Measurements on NiCO3 (R-3c) find a = 4.598, c = 14.723 Å (calcite type, 299 K, X-ray diffraction). When calcite-type NiCO3 is calculated with r2SCAN+D4, the lattice parameter a is 4.584 Å and the cell length c is 14.565 Å.
When Si (Fd-3m) is measured, a = 5.43 Å (face-centred cubic). When c-Si is calculated with MS2, the lattice parameter a is 5.434 Å.
In the lab, MnPtSn (F-43m) shows a = 6.25 Å (cubic half-Heusler, 300 K, powder XRD). We ran vdW-DF2 on C1b MnPtSn and found that its lattice parameter a is 6.416 Å.
We ran rVV10 on NaAsS2 in P2_1/c, No. 14 and found that its lattice parameter a is 5.744 Å, its unit cell dimension b is 11.468 Å, its cell length c is 5.643 Å and its ∠(a, c) is 90.02 °.
Experimentally, WTe2 (Pmn21) has a = 3.496, b = 6.282, c = 14.073 Å (orthorhombic Td, earlier experimental lattice parameter, on the paper's own axes). When WTe2 (tungsten telluride) in Pmn2_1, No. 31 is calculated with revPBE+D3, the lattice parameter a is 3.471 Å, the unit cell dimension b is 6.243 Å and the cell length c is 13.163 Å.
Experiment gives YB4 (P4/mbm) a = 7.12, c = 4.04 Å (UB4 type). We ran revPBE on YB4 in P4/mbm and found that its lattice parameter a is 7.138 Å and its cell length c is 4.042 Å.
Measurements on CeCu2Si2 (I4/mmm) find a = 4.1, c = 9.91 Å (X-ray powder diffraction). When CeCu2Si2 (cerium copper silicide) in I4/mmm, No. 139 is calculated with revPBE+D3, the lattice parameter a is 3.991 Å and the cell length c is 9.679 Å.
Experiment gives Ni2MnSn (Fm-3m) a = 6.048 Å (L2_1 (Heusler)). We ran BEEF-vdW on Heusler Ni2MnSn in Fm-3m and found that its lattice parameter a is 6.102 Å.
When SbI3 (R-3) is measured, a = 7.5, c = 20.93 Å (DO5). When rhombohedral SbI3 is calculated with revPBE+D3, the lattice parameter a is 7.323 Å and the cell length c is 20.288 Å.
Measurements on Na2MnGe2Se6 (I4/mcm) find a = 7.772, c = 19.077 Å (153 K, diffraction). We ran revPBE on Na2MnGe2Se6 in I4/mcm, No. 140 and found that its lattice parameter a is 8.182 Å and its cell length c is 19.452 Å.
In the lab, K3YF6 (P21/c) shows a = 6.338, b = 6.543 Å (single crystal, single-crystal X-ray diffraction, on the paper's own axes). We ran MS2 on monoclinic K3YF6 and found that its lattice parameter a is 6.305 Å, its unit cell dimension b is 6.571 Å, its cell length c is 10.875 Å and its ∠(a, c) is 124.25 °.
Measurements on CeTe3 (Cmcm) find b = 26.02 Å (single crystal, X-ray diffraction, on the paper's own axes). We ran PBE+D3 on CeTe3 (cerium telluride) in Cmcm, No. 63 and found that its lattice parameter a is 4.361 Å, its unit cell dimension b is 25.059 Å and its cell length c is 4.373 Å.